* Ag3Ga2AlSe6 (space group I-4): r²SCAN (remark: signs depend on the cell's orientation) second-harmonic coefficient (d14) -32.6 pm/V, second-harmonic coefficient (d31) 5.95 pm/V
* Ag2Pt3O8 (space group C2/m): r²SCAN energy of formation -0.45 eV per atom
* Bi3AlS6 (space group Cmc21): r2SCAN+rVV10 and r2SCAN largest longitudinal e 1.45 C/m², largest longitudinal d 33.4 pC/N, largest shear d 76.5 pC/N, size of hydrostatic d 16.2 pC/N, largest longitudinal g 60.6 mV m/N, largest thickness coupling k2 3.4 %
* AgMnSnS4 (space group Imma): r²SCAN rms displacement along one axis at 0 K (Ag) 0.048 Å, rms displacement along one axis at 0 K (Mn) 0.048 Å, rms displacement along one axis at 0 K (Sn) 0.039 Å, rms displacement along one axis at 0 K (S) 0.051 Å
* Na3BeAlSi2O8 (space group P21212), T/K = 300: r²SCAN median free path (heat carriers) 47 nm, median speed (heat carriers) 3.8 km/s, median lifetime (heat carriers) 9.7 ps
* Cu2MgSnTe4 (space group I-42m), hole transport: HSE06 with spin–orbit coupling Seebeck coefficient at 900 K (doping 1e+18 per cm³) 296 μV/K, Seebeck coefficient at 900 K (doping 1e+19 per cm³) 403 μV/K, Seebeck coefficient at 900 K (doping 1e+20 per cm³) 223 μV/K, Seebeck coefficient at 900 K (doping 1e+21 per cm³) 87 μV/K
* BaCu2GeSeS3 (space group P1), hole transport: r2SCAN with spin–orbit coupling (remark: The undoped crystal's own electrons and holes change the coefficient by 10 μV/K or more up to 10¹⁸ per cm³ at 900 K, and the second set's often at heavier doping and lower temperature too. Those values hang on the gap, and on giving electrons and holes the same relaxation time. r2SCAN usually makes a gap too narrow. HSE06 gives these bands a gap of 1.60 eV) Seebeck coefficient at 600 K (doping 1e+18 per cm³) 541 μV/K, Seebeck coefficient at 600 K (doping 1e+19 per cm³) 345 μV/K, Seebeck coefficient at 600 K (doping 1e+20 per cm³) 163 μV/K, Seebeck coefficient at 600 K (doping 1e+21 per cm³) 46 μV/K
* YH2Br (space group P-3m1), T/K = 600: r2SCAN+rVV10 cubic forces at classical thermal displacements percent of harmonic 26, four phonon percent of heat carrying phonons scattering 10, tunnelling percent of conductivity 6
* SrTiTeO6 (space group P312), T/K = 300: r²SCAN lattice thermal conductivity 6.0 W/(m K), isotopically pure lattice thermal conductivity 6.0 W/(m K), lattice thermal conductivity in 100 nm grains 4.2 W/(m K), lattice thermal diffusivity 2.7 mm²/s, isochoric heat capacity 2.20 MJ/(m³ K), heat capacity weighted anharmonic linewidth percent of frequency 1.8
* Cr2MoO6 (space group P42/mnm): r2SCAN+U net moment 0.00 μB per atom
* rhombohedral lanthanum cobalt manganite: r2SCAN+U rms displacement along one axis at 0 K (La) 0.034 Å, rms displacement along one axis at 0 K (Co) 0.037 Å, rms displacement along one axis at 0 K (Mn) 0.034 Å, rms displacement along one axis at 0 K (O) 0.060 Å
* LaAsP4 (space group P21/m): r2SCAN with spin–orbit coupling (remark: The undoped crystal's own electrons and holes change the coefficient by 10 μV/K or more up to 10¹⁸ per cm³ at 300 K, up to 10¹⁹ at 600 K and up to 10²⁰ at 900 K, and the second set's often at heavier doping and lower temperature too. Those values, of which some even have their sign reversed, hang on the gap, and on giving electrons and holes the same relaxation time. r2SCAN usually makes a gap too narrow. HSE06 gives these bands a gap of 0.63 eV) undoped conductivity over relaxation time (best conducting, 300 K) 0.015 ×10¹⁸ per Ω m s, undoped conductivity over relaxation time (best conducting, 600 K) 0.61 ×10¹⁸ per Ω m s, undoped conductivity over relaxation time (best conducting, 900 K) 2.6 ×10¹⁸ per Ω m s, undoped conductivity over relaxation time (second, 300 K) 0.0094 ×10¹⁸ per Ω m s, undoped conductivity over relaxation time (second, 600 K) 0.38 ×10¹⁸ per Ω m s, undoped conductivity over relaxation time (second, 900 K) 1.6 ×10¹⁸ per Ω m s
* Cs4SiTe4 (space group P-43n): r2SCAN+rVV10 energy of formation -1.05 eV per atom
* C6H4CdN4S2 (space group P21/m): r2SCAN and r2SCAN+rVV10 electronic permittivity 3.18, ionic permittivity 1.95, refractive index 1.78, birefringence 0.324, reflectance below the gap 0.079, electronic polarisability 23.1 Å³ per formula unit
* Ni2AuSn4 (space group R-3m): r²SCAN resistivity at 300 K (a) 8.0 μΩ cm, resistivity at 300 K (c) 19 μΩ cm
* Ba3Mn2IrO9 (space group R-3m): r2SCAN+U mean phonon frequency (Ba) 99 cm-1, mean phonon frequency (Mn) 308 cm-1, mean phonon frequency (Ir) 179 cm-1, mean phonon frequency (O) 396 cm-1
* silver aluminum selenide (space group P42/m), T/K = 300: r2SCAN+rVV10 median free path (heat carriers) 12 nm, median speed (heat carriers) 1.9 km/s, median lifetime (heat carriers) 5.1 ps
* cobalt sulfarsenide (space group Pmn21), hole transport: r2SCAN with spin–orbit coupling (remark: The undoped crystal's own electrons and holes change the coefficient by 10 μV/K or more up to 10¹⁹ per cm³ at 300 K, up to 10²⁰ at 600 K and up to 10²⁰ at 900 K, and the second set's often at heavier doping and lower temperature too. Those values hang on the gap, and on giving electrons and holes the same relaxation time. r2SCAN usually makes a gap too narrow. HSE06 gives these bands a gap of 0.78 eV) highest power factor over relaxation time (300 K) 5.2 ×10¹⁰ W/(m K² s), highest power factor over relaxation time (600 K) 12 ×10¹⁰ W/(m K² s), highest power factor over relaxation time (900 K) 17 ×10¹⁰ W/(m K² s)
* ZrSnO4 (space group I-4m2), T/K = 600: r²SCAN lattice thermal conductivity 8.9 W/(m K), isotopically pure lattice thermal conductivity 8.9 W/(m K), lattice thermal conductivity in 100 nm grains 6.9 W/(m K), lattice thermal diffusivity 3.3 mm²/s, isochoric heat capacity 2.72 MJ/(m³ K), heat capacity weighted anharmonic linewidth percent of frequency 2.9
* MgIn2SnO6 (space group R3): r²SCAN largest shear thickness coupling k2 0.7 %, largest clamped film e31f 0.30 C/m², largest harvesting figure 0.95 GPa
* LaNi2In (space group Pmma): r²SCAN percent change of axes for 1 percent of volume (a) 0.38, percent change of axes for 1 percent of volume (b) 0.21, percent change of axes for 1 percent of volume (c) 0.41
* SrYAgS3 (space group C2/m): r²SCAN static permittivity 16.8
* Te2SeO7 (space group Pmn21), electrons as charge carriers: HSE06 with spin–orbit coupling Seebeck coefficient at 600 K (doping 1e+18 per cm³) -734 μV/K, Seebeck coefficient at 600 K (doping 1e+19 per cm³) -536 μV/K, Seebeck coefficient at 600 K (doping 1e+20 per cm³) -339 μV/K, Seebeck coefficient at 600 K (doping 1e+21 per cm³) -150 μV/K
* orthorhombic copper(II) selenide: r²SCAN volume 19.6 Å³ per atom [lab value: CuSe (P63/mmc): volume = 19.31 Å³/atom (diffraction)]
* RbCrUO6(OH)·H2O (space group P21/c): r²SCAN isochoric specific heat at 298 K 0.466 J/(g K)
* FeRuP4 (space group P2/m): r2SCAN with spin–orbit coupling (remark: The undoped crystal's own electrons and holes change the coefficient by 10 μV/K or more up to 10¹⁹ per cm³ at 600 K and up to 10²⁰ at 900 K, and the second set's often at heavier doping and lower temperature too. Those values hang on the gap, and on giving electrons and holes the same relaxation time. r2SCAN usually makes a gap too narrow. HSE06 gives these bands a gap of 1.11 eV) undoped Seebeck coefficient (third, 300 K) 228 μV/K, undoped Seebeck coefficient (third, 600 K) 98 μV/K, undoped Seebeck coefficient (third, 900 K) 33 μV/K
* monoclinic CoSb2 (space group P21/c), electrons: HSE06 with spin–orbit coupling highest power factor over relaxation time (300 K) 13 ×10¹⁰ W/(m K² s), highest power factor over relaxation time (600 K) 30 ×10¹⁰ W/(m K² s), highest power factor over relaxation time (900 K) 39 ×10¹⁰ W/(m K² s)
* ordered Hg0.25Cd0.75O (space group Pmn21), electrons as charge carriers: HSE06 with spin–orbit coupling highest power factor over relaxation time (300 K) 1.3 ×10¹⁰ W/(m K² s), highest power factor over relaxation time (600 K) 3.6 ×10¹⁰ W/(m K² s), highest power factor over relaxation time (900 K) 6.9 ×10¹⁰ W/(m K² s)
* BaBi2O5 (space group Cmcm): r2SCAN with spin–orbit coupling (remark: The undoped crystal's own electrons and holes change the coefficient by 10 μV/K or more up to 10²⁰ per cm³ at 300 K, up to 10²¹ at 600 K and up to 10²¹ at 900 K, and the second set's often at heavier doping and lower temperature too. Those values, of which some even have their sign reversed, hang on the overlap, and on giving electrons and holes the same relaxation time. r2SCAN can close a real gap. HSE06 gives these bands no gap) undoped conductivity over relaxation time (a, 300 K) 1.6 ×10¹⁸ per Ω m s, undoped conductivity over relaxation time (a, 600 K) 4.4 ×10¹⁸ per Ω m s, undoped conductivity over relaxation time (a, 900 K) 9.3 ×10¹⁸ per Ω m s, undoped conductivity over relaxation time (b, 300 K) 3.2 ×10¹⁸ per Ω m s, undoped conductivity over relaxation time (b, 600 K) 5.4 ×10¹⁸ per Ω m s, undoped conductivity over relaxation time (b, 900 K) 7.4 ×10¹⁸ per Ω m s
* Ho2HfS5 (space group Pnma), T/K = 600: r²SCAN lattice thermal conductivity (a) 1.4 W/(m K), lattice thermal conductivity (b) 1.8 W/(m K), lattice thermal conductivity (c) 1.8 W/(m K)
* palladium(II) selenide (space group P42/m): r²SCAN rms displacement along one axis at 298 K (Pd) 0.090 Å, rms displacement along one axis at 298 K (Se) 0.084 Å
* BaSc2F8 (space group C2): r²SCAN largest Pockels coefficient 2.89 pm/V, largest n3r 10.2 pm/V, largest n3r over the permittivity along the field 0.92 pm/V